Simulation summary

TaHfC₂ (space group R3̄m, #166) (+0.8% uniaxial deformation along [11̄00]) was studied in PBE, where its volume equals 11.9 Å³ per atom. Within LDA, CuHgMg (space group Imma, #74) is found to have a volume of 17.1 Å³ per atom. Within PBE+U, WCrO4 (space group Cmmm) is found to have a volume of 11.3 Å³ per atom. As measured, TaN (P-62m) has a volume of 11.34 Å³/atom (diffraction). Within PBEsol, ε-TaN (space group P6̄2m, #189) is found to have a volume of 11.2 Å³ per atom. Ga₄CaBaO₈ (space group Imm2, #44) ((001) biaxial strain, ε = +2%) was studied in HSE06@PBE, where its calculated smallest direct gap equals 4.822 eV. SnGeBi2Te5 (space group P1) (P1 order with 44% unlike pairs) was studied in PET-OMAD-S (machine-learned potential), where its formation energy equals -0.16 eV per atom. SnSi₂Ge₃ (space group P3m1, #156) (+0.8% uniaxial deformation along [11̄00]) was studied in PET-OMAD-S (machine-learned potential), where its volume equals 23.6 Å³ per atom. RhMo (space group Cmmm, #65) (using the MoAg cell parameters) was studied in PBE, where its density of states within about 0.2 eV of the Fermi level equals 1.337 states/eV per atom and its mean Fermi velocity equals 4.128 10⁵ m/s. HfBe₅ (space group P6/mmm, #191) was studied in LDA (VWN), where its calculated band gap equals 0.00 eV. Na2CaH2Cl2 (space group P4/mmm) was studied in r²SCAN+D3(BJ), where its hole mass (harmonic mean over directions) equals 1.180 m_e. Within GFN1-xTB (tight binding), W₄S₅Se₃ (space group Cm, #8) (-0.5% uniaxial deformation along [001]) is found to have a hole mass (harmonic mean over directions) of 1.349 m_e. MgCdO₂ (space group R3̄m, #166) was studied in r2SCAN (remark: doubtful), where its hole mass (harmonic mean over directions) equals 1.278 m_e. Hg₂Be (space group Amm2, #38) (using the BeZn₂ cell parameters) was studied in LDA, where its calculated band gap equals 0.00 eV. Within PBE, MoW (space group Ama2, #40) ((010) biaxial strain, ε = +3.6%) is found to have a calculated band gap of 0.00 eV. Within PBE, GaAgCs₂Cl₆ (space group P3̄m1, #164) (+2.4% uniaxial deformation along [0001]) is found to have a lattice constant a of 7.398 Å, a lattice constant c of 6.898 Å, a density of 3.333 g/cm³, a mean distance to the nearest neighbour of 2.709 Å, a shortest distance from Ag to its first shell of neighbours of 2.804 Å and a longest distance from Ag to its first shell of neighbours of 2.804 Å. VNiO₃ (space group Cmcm, #63) was studied in PBEsol (remark: doubtful), where its density of states within about 0.2 eV of the Fermi level equals 0.391 states/eV per atom, its spin polarisation near the Fermi level equals -99.99 % and its largest spin moment on one atom equals 1.271 μB.